Computed values

* tetragonal spinel ZnV₂O₄, under uniaxial strain of +2.4% in the [110] direction: LDA near-Fermi-level density of states (DOS, window half-width ≈ 0.4 eV) 0.695 states/eV per atom, largest on-site spin moment 1.458 Bohr magnetons [observed: unstrained ZnV2O4 (I41/amd): ordered moment = 0.65 μB (for V, 1.8 K, neutron powder diffraction)]
* Tb₃Al (space group Pm3̄m, no. 221), under uniaxial strain of -2% in the [111] direction: SevenNet-0 (machine-learned potential) volume per atom 27.1 Å^3/atom